Calculated properties

| compound | space group | case | functional | remark | total magnetic moment per atom [μB/atom] | expt. |
|---|---|---|---|---|---|---|
| cubic Sr2NiWO6 | Fm-3m | - | LDA+U | - | 0.20 | - |
| molysite (iron trichloride) | R$\bar{3}$ | - | rVV10 | not the ground state | 1.25 | - |
| MnSe | R-3m | - | PBEsol+U | - | 0.00 | - |
| AuVC$_{2}$O$_{6}$ | R$\bar{3}$ | - | DFT (LDA) | doubtful | 0.20 | - |
| MnFe$_{2}$Pt$_{4}$Ni$_{5}$ | Pmm2 | - | DFT-PBEsol | - | 1.19 | - |
| Fe3CoNi2 | Pmmm | at 7.5 GPa | DFT-PBE | - | 1.73 | - |
| Ag$_{2}$NiVF$_{7}$ | Imma | - | PBE+U | - | 0.00 | - |
| FeCo7 | Cmm2 | +1% uniaxial strain along [010] | DFT-PBE | - | 1.71 | - |
| In$_{3}$Mn$_{3}$V$_{2}$O$_{14}$ | P31m | - | DFT-r2SCAN | - | 0.55 | - |
| V$_{4}$GaTe$_{8}$ | F$\bar{4}$3m | - | LDA (VWN) | - | 0.47 | - |
| CoVAs$_{2}$ | Pmn2$_{1}$ | - | LDA (VWN) | - | 0.36 | - |
| cubic strontium cobaltate | - | -0.8% biaxial strain in the (001) plane | SCAN | - | 0.54 | unstrained SrCoO3 (cubic perovskite, Pm-3m): saturation moment per atom = 0.5 μB |